First-principles data

Within LDA, NbWCN (space group P3m1, trigonal) is found to have a density of states within about 0.2 eV of the Fermi level of 0.148 states/eV per atom.
Within LDA, bcc Fe (space group Im-3m, cubic) (+4.5% (111) biaxial strain) is found to have a density of states within about 0.2 eV of the Fermi level of 0.873 states/eV per atom, a mean Fermi velocity of 4.157 10⁵ m/s, a spin polarisation near the Fermi level of 20.97 %, a largest spin moment on one atom of 2.317 μB, an energy relative to the unstrained cell of 54.84 meV/atom and a mean in-plane stress, positive in tension of 17.54 GPa. Experimentally, unstrained Fe (Im-3m) has an ordered moment of 2.2 μB (for Fe, neutron scattering).
Within LDA, GaAlAsSb (space group P3m1, trigonal) is found to have a shear modulus (Hill average) of 35.67 GPa, a Young's modulus (Hill average) of 90.26 GPa, an elastic constant C11 of 117.9 GPa, an elastic constant C12 of 43.09 GPa and an elastic constant C13 of 29.95 GPa.
CdTeMoO6 (space group P-421m, tetragonal) (-1.2% (001) biaxial strain) was studied in PBE+D3(BJ), where its volume equals 13.9 Å³ per atom. Experiment gives unstrained CdTeMoO6 (P-421m) a volume of 14.05 Å³/atom (diffraction).
Within PET-OMAD-S (machine-learned potential), Mo3InTe3 (space group P63/m) (+1.5% biaxial strain in the (0001) plane) is found to have a volume of 25.4 Å³ per atom.
Cd6S3Se2Te (space group P4/mmm, tetragonal) was studied in PET-MAD-S 1.6 (machine-learned potential), where its volume equals 22.5 Å³ per atom.
Within PET-OMAD-S (machine-learned potential), YSc2AlN4 (space group R3m, rhombohedral) is found to have a bulk modulus of 196 GPa.
Within PBE, Fe2RuPd2Ni3 (space group Pmm2) (-0.75% biaxial strain in the (010) plane) is found to have a longest distance from Ni to its first shell of neighbours of 2.665 Å and a strain normal to the (010) plane of 0.804 %.
Pd2Si (space group P63/mmc, hexagonal) was studied in PBE, where its density of states within about 0.2 eV of the Fermi level equals 0.459 states/eV per atom.
Within PBEsol, In2Al3P2As3 (space group R3m) (-1.5% biaxial strain in the (11-20) plane) is found to have an electron effective mass of 0.37 electron masses.
LaCuOSe (space group P4/nmm, tetragonal) (using the LaCuOS cell parameters) was studied in PBEsol (remark: doubtful), where its electron effective mass equals 0.54 electron masses.
Within HSE06@PBE, SnGeS4 (space group P2/m) is found to have a theoretical band gap of 1.57 eV.
YTi2Si2 (space group P-3m1, trigonal) was studied in PET-OMat-S (machine-learned potential), where its formation energy equals -0.40 eV per atom.
Within MACE-MPA-0 (machine-learned potential), Cu2AlGaO4 (space group P312, trigonal) is found to have a bulk modulus of 149 GPa.
CuInTe2 (space group P3m1, trigonal) was studied in PBEsol, where its bulk modulus equals 46 GPa. When CuInTe2 (I-42d) is measured, the bulk modulus is 45.4 GPa.
Within LDA (VWN), YRu2P2 (space group I4/mmm, tetragonal) (+2% [001] uniaxial strain, lateral dimensions fixed) is found to have a density of states within about 0.2 eV of the Fermi level of 0.378 states/eV per atom.